crystal, space group, system, functional, remark, average volume per atom [Å³/atom], experimental value
orthorhombic AlGaNb2, F222, -, MACE-MPA-0 (machine-learned potential), -, 16.6, -
monoclinic As8Au4BaSr5Zn4, C2/m, at a pressure of 1 GPa, SevenNet-0 (machine-learned potential), -, 24.7, -
monoclinic C5NbZr5, C2/m, -0.75% axial strain in the [001] direction, HSE06, -, 13.6, -
cubic MnSn3Sr, Pm-3m, -, SevenNet-l3i5 (machine-learned potential), not the ground state, 27.6, -
tetragonal GeP4SnSr2, I-4, -, r2SCAN, -, 26.0, -
cubic BaO6SrTiZr, F-43m, +4.5% axial strain in the [001] direction, rigid-ion Morse (force field), -, 13.7, -
tetragonal AlNb4Sn, I422, -, PBEsol, -, 18.2, -
LaIrAg, Imma, -, PBEsol, -, 19.8, -
SrCdW2O8, I-4, -, HSE06, -, 13.8, -
tetragonal AuK5O2Pt, P4/mmm, -, PBEsol, -, 28.0, -
Ta3Si5C8, P3m1, -, PBEsol, -, 11.7, -
hexagonal HfNi7, P-6m2, -, GAM, -, 12.1, -
tetragonal MgS3Se2Zn4, I-4m2, -, PET-MAD-S 1.6 (machine-learned potential), -, 21.4, -
Cd2Hg2S3Se, Pm, -1.5% biaxial strain in the (010) plane, LDA, -, 24.2, -
orthorhombic Al5FePdSr, Imm2, -, r2SCAN+rVV10, -, 18.5, -
tetragonal Ga2Ir2La, P4/nmm, -, HSE06, -, 18.9, -
alpha-elemental iron, -, -, r2SCAN, -, 11.7, volume 11.84 Å³/atom (diffraction)
W3S2Se4, P3m1, -, GFN1-xTB (tight binding), doubtful: it relaxed to a cell whose proportions differ from the given one's by over 8%, 18.7, -
orthorhombic As4Ba3Bi, Immm, -, HISS, -, 33.5, -
orthorhombic Mo2NbTa, Pmmm, -, SOGGA, -, 16.2, -
orthorhombic Ag3BiInSn3, Pmm2, -, PBEsol, -, 23.4, -
hexagonal platinum monogermanide, P63/mmc, -, optB88-vdW, -, 17.7, PtGe (Pnma): volume 16.14 Å³/atom (diffraction)
orthorhombic Hf2Rh2Zn, Immm, -, vdW-DF-cx, -, 17.0, -
Mn2Ga2Si, P-3m1, -2% biaxial strain in the (0001) plane, PET-OMat-S (machine-learned potential), -, 14.0, -